Computed values

HSE06 gives ZnS2O7 (P1, triclinic) a calculated band gap of 6.53 eV.

PBE gives Cu2BeBS4 (I-4) a formation energy of -0.49 eV atom⁻¹.

PBE gives LaCoNi3B4 (P-1) a magnetic moment of 0.00 μB per atom.

r²SCAN+U predicts that NbCoCl6 (C2, monoclinic) has an atomic volume of 25.6 Å^3/atom.

r²SCAN+rVV10 predicts that RbNaTe2 (P63/mmc) has a magnetic moment of 0.00 μB per atom.

PBEsol gives LuTaO4 (P21) a magnetic moment of 0.00 μB per atom.

r2SCAN gives MnCuGe (Pnma) a magnetic moment of 0.00 μB per atom.

an optimally tuned hybrid (PBE-based, with a spin-orbit correction) gives ordered CaSe0.25S0.75 (Pm-3m, cubic) a min. direct gap minus E_g (optimally tuned hybrid DFT) of 0.00 eV.

HSE06 gives Bi2CaTe4 (R-3m, rhombohedral) a calculated direct band gap of 0.95 eV.

PBE gives Mn2CoCs2Se4 (C222, orthorhombic) a largest atom-resolved magnetic moment of 3.88 μB and a magnetic polarization J of 0.00 T.

r2SCAN predicts that Ta2SrO6 (P6_3/mcm, hexagonal) has a calculated direct band gap of 4.89 eV. Measurements on Ta2SrO6 (orthorhombic, Pnma) find a band gap of 4.4 eV.

AFQMC on cohesion (with the RPA's size correction) predicts that AlTlO2 (Fd-3m, cubic) has an E_coh (AFQMC) of 5.14 eV atom⁻¹ and a fraction of the cohesive energy due to electron correlation of 35 %.

r²SCAN fit to orders, Monte Carlo gives Fe2Zn2Ba4O9 (C2, monoclinic) (transition: Néel) a T_N from exchange constants fitted to spin-configuration energies of 235 K.

HSE06+D3 predicts that TlSbO2 (C2/c, monoclinic) has a calculated direct band gap of 2.83 eV, a crystal density of 7.66 g/cm³ and a signed distance to the hull of all other phases (positive above) of 22 meV/atom.

r²SCAN+rVV10 predicts that SbAsBr5F3 (P1, triclinic) has a calculated direct band gap of 1.39 eV.

DD-RSH-CAM gives KAlH4 (C2/c) a calculated band gap of 7.59 eV.

r2SCAN predicts that BaNiO3-type ZrBaSe3 has a formation energy of -1.88 eV atom⁻¹.

PBEsol+DMFT at 600 K with a fixed double counting, paramagnetic gives Co4LaB (P6/mmm, hexagonal) (double counting: fixed, kelvin: 600) a PM-state E_gap (DMFT) of 0.0 eV, a DMFT mass enhancement of 2.3, a DMFT Sommerfeld coefficient C_el/T per formula unit of 85.7 mJ/(mol K²), a maximum persistent local magnetic moment along one axis in the paramagnetic state (DMFT) of 1.2 μB and a largest instantaneous local magnetic moment along one axis from DMFT of 1.73 μB.

derived from spin-polarised G₀W₀@HSE06 gives CrSrHO2 (P4/mmm, tetragonal) a G0W0 correction to the HSE06 band gap of 0.42 eV.

r²SCAN+U predicts that NiO (Fm-3m) has a shear modulus of 107.8 GPa and a modulus of elasticity of 277 GPa. Experimentally, it has a shear modulus of 90.77 GPa (single crystal, 298 K) and a Young's modulus of 220 GPa (298 K, fully dense).

HSE06 predicts that Hf5Sn2Se12 (C2/m) has a calculated band gap of 1.23 eV.

r2SCAN predicts that RuFeUSi2 (P4/nmm, tetragonal) has a formation energy of -0.61 eV atom⁻¹.

r2SCAN gives HfMn6Be6 (C2/m) a magnetic moment of 0.00 μB per atom.

HSE06 predicts that Be2OF2 (I-4m2) has a calculated band gap of 10.04 eV.